According to DFT-PBE, a thin (010)-oriented layer of PdAuSn₈ (about 12 Å thick (on the ordered crystal's own axes), with In for the outermost Sn) has a mean nearest-neighbour (NN) spacing of 2.837 Å, a thickness t measured between outermost atomic centres of 8.907 Å and a distance from a substituted site to the nearest host atom in the film of 2.874 Å.
According to DFT-r2SCAN, a thin (10-10)-oriented layer of zinc(II) sulfide (about 10 Å thick, with Te for the outermost S) has a conduction band minimum below the vacuum level of 3.2 eV.
At the DFT-PBE level, PtPdZn₂ (Cmcm) (remark: doubtful: it includes the strain energy of another functional's geometry) shows an enthalpy of formation of -0.5 eV per atom.
At the SevenNet-0 (machine-learned potential) level, PtNiSi (I-4m2) shows a cell volume per atom of 14 Å³ per atom.
As measured, Cu (Fm-3m) has a mean surface energy of 1.7 J/m² (approximate, solid-vapour). According to r2SCAN+D3(BJ), the (111) surface of Cu (Fm-3m) (16.5 Å film) (remark: doubtful: it includes the strain energy of another functional's geometry) has a surface energy of 2.1 J/m2.
According to SCAN, a neutral W-on-Zr antisite in ZrW₂ (Fd-3m) (24-atom cell, W-rich) (remark: doubtful: it includes the strain energy of another functional's geometry) has a ΔEf of 1.6 eV.
Experiment gives MoTe2 (P63/mmc) an electron affinity of 4.14 eV (film, 5.6 nm, UPS valence edge combined with the Tauc gap). According to rev-vdW-DF2, a freestanding sheet of α-molybdenum ditelluride (1 layer) has a conduction band minimum below the vacuum level of 4.0 eV.
In the lab, CuCrS2 (R3m) shows a band gap of 0.83 eV (nanostructure, UV-vis-NIR absorption). At the revTPSS level, copper chromium disulfide (R3m) shows a calculated largest gap near EF of 0.387 eV and a calculated highest occupied to lowest unoccupied eigenvalue gap of 0.387 eV.